We ran r2SCAN on MnTe (P6₃/mmc) (P = 6 GPa) and found that its mean Fermi velocity is 3.909 10⁵ m/s and its largest spin moment on one atom is 3.747 μB. In the lab, MnTe (P63/mmc) shows an ordered moment of 4.62 μB (for Mn, at 2 K, by neutron diffraction, on a single crystal).